DFT results

Q: What does rev-vdW-DF2 give for Bi2Se [P-3m1, #164]?
A: The lattice constant a is 4.217 Å and the c is 24.24 Å.

Task: estimate the PBE+D3(BJ) result for ordered In0.5Ga0.5Se [R3m, #160].
Answer: lattice constant a 3.896 Å, c 24.38 Å, density 5.323 g/cm^3, mean nearest-neighbour distance 2.571 Å and average interlayer spacing 8.128 Å

Q: What does PBE give for AgCuO [Cmme]?
A: The lattice constant a is 6.064 Å, the b lattice parameter is 7.430 Å and the c is 4.219 Å.

Task: estimate the PBE result for TiCoNiSi6 [P3m1].
Answer: lattice constant a 3.691 Å and c 10.86 Å

Q: What does PBEsol give for NiTiGe2 [Pmn2_1, #31]?
A: The lattice constant a is 3.872 Å, the b lattice parameter is 5.763 Å, the c is 5.131 Å, the density is 7.304 g/cm^3, the mean nearest-neighbour distance is 2.443 Å and the minimum interatomic distance is 2.402 Å.

Task: estimate the PBE+D3(BJ) result for ZnSiN2 [R3m, #160] (biaxially strained by +0.8% in the ordered crystal's own (0001) plane).
Answer: lattice constant a 3.084 Å and c 15.50 Å

Q: What does r2SCAN give for ordered AlAs0.25Sb0.75 [Amm2, #38]?
A: The lattice constant a is 4.285 Å, the b lattice parameter is 8.571 Å and the c is 12.11 Å.

Q: What does PBEsol give for Mo2Ta2C3 [Cm, #8]?
A: The lattice constant a is 5.332 Å, the b lattice parameter is 3.084 Å, the c is 10.03 Å, the density is 12.07 g/cm^3, the mean nearest-neighbour distance is 2.135 Å and the Mo–neighbour distance averaged over the 3 closest atoms is 2.116 Å.

Task: estimate the PBEsol result for a substitutional As impurity at the Te site (As_Te) (3-fold site) in SnReS2Te2 [Imm2, #44] (8.33% As-doped).
Answer: lattice constant a 6.822 Å, b lattice parameter 8.551 Å, c 11.28 Å, average nearest-neighbor distance at the 3-coordinate dopant site 2.597 Å and ΔV/V (per-atom volumes) 0.619 %

Task: estimate the PBEsol result for fluorite-type CoSi2 [Fm-3m, #225].
Answer: lattice constant a 5.312 Å, density 5.100 g/cm^3, mean nearest-neighbour distance 2.300 Å and minimum interatomic distance 2.300 Å
Experiment gives it a = 5.35 Å (C1) and a density of 4.94 g/cm³ (cubic, theoretical density).

Task: estimate the PBEsol result for GaNiMn [P6_3/mmc, #194].
Answer: lattice constant a 4.071 Å and c 5.069 Å

Q: What does r2SCAN give for Ga2PSb [R3m]?
A: The lattice constant a is 4.097 Å and the c is 20.15 Å.

Task: estimate the PBE result for CaCuO2 [P4/mmm].
Answer: lattice constant a 3.881 Å and c 3.212 Å
Experiment gives CaCuO2 (P4/mmm) a = 3.853, c = 3.177 Å (powder).

Q: What does PBE give for ordered Ta0.5Nb0.5N [Pmm2, #25]?
A: The lattice constant a is 2.891 Å, the b lattice parameter is 2.957 Å, the c is 5.119 Å, the density is 11.45 g/cm^3, the mean nearest-neighbour distance is 2.228 Å and the N–neighbour distance averaged over the 6 closest atoms is 2.237 Å.

Q: What does r2SCAN give for Zn substituting for Al in V2AlC MAX phase [P63/mmc] (25% Zn)?
A: The lattice constant a is 2.892 Å, the c is 13.08 Å, the average nearest-neighbor distance at the 12-coordinate dopant site is 2.810 Å and the ΔV/V (per-atom volumes) is 0.140 %.

Task: estimate the PBE+D3(BJ) result for SnPbCl6 [C2, #5].
Answer: lattice constant a 6.924 Å, b lattice parameter 11.98 Å, c 6.026 Å, density 3.579 g/cm^3, mean nearest-neighbour distance 2.525 Å and Sn–neighbour distance averaged over the 6 closest atoms 2.472 Å

Q: What does PBEsol give for Al3Ga3As2Sb4 [P1, #1]?
A: The lattice constant a is 4.231 Å, the b lattice parameter is 7.353 Å and the c is 11.20 Å.

Q: What does PBEsol give for MoSnSrO6 [P312, #149]?
A: The lattice constant a is 5.331 Å, the c is 5.246 Å, the density is 5.123 g/cm^3, the mean nearest-neighbour distance is 2.008 Å and the minimum interatomic distance is 1.924 Å.

Q: What does PBE give for ZrTa6C7 [C2/m]?
A: The lattice constant a is 5.514 Å, the b lattice parameter is 3.185 Å and the c is 18.32 Å.

Task: estimate the PBEsol result for ZnTe [P6_3mc, #186].
Answer: lattice constant a 4.277 Å, c 21.00 Å, density 5.777 g/cm^3, mean nearest-neighbour distance 2.619 Å and minimum interatomic distance 2.618 Å
As measured, ZnTe (F-43m) has a density of 5.51 g/cm³ (300 K).

Task: estimate the PBE result for ordered Sn0.5GeSi1.5N4 [Pm, #6].
Answer: lattice constant a 7.858 Å, b lattice parameter 3.068 Å and c 7.995 Å

Q: What does PBE give for ordered Si2.5Ge0.5N4 [Pm, #6]?
A: The lattice constant a is 7.722 Å, the b lattice parameter is 2.957 Å and the c is 7.746 Å.

Q: What does PBE give for PdMnAs [P31m, #157]?
A: The lattice constant a is 6.662 Å and the c is 3.753 Å.

Q: What does r2SCAN give for a substitutional Cl impurity at the O site (Cl_O) in rock-salt BaO [Fm-3m, #225] (1 out of 16)?
A: The lattice constant a is 5.589 Å, the average nearest-neighbor distance at the 6-coordinate dopant site is 3.014 Å and the ΔV/V (per-atom volumes) is 2.568 %.